Compound	Space group	Case	Method	Result	lab value
Ho$_3$CrB$_7$	Cmcm, orthorhombic	-	DFT-PBE	V/N 11.4 Å^3/atom	volume = 11.37 Å³/atom (diffraction)
Zr2CN	R-3m	+1% biaxial strain in the (0001) plane	DFT-PBE	DOS within ~0.2 eV of E$_F$ 0.258 states/eV per atom; mean magnitude of the group velocity on the Fermi surface 7.984 10⁵ m/s; elastic strain energy 3.799 meV/atom; average in-plane stress (σ$_{xx}$ + σ$_{yy}$)/2 (tensile > 0) 4.850 GPa	-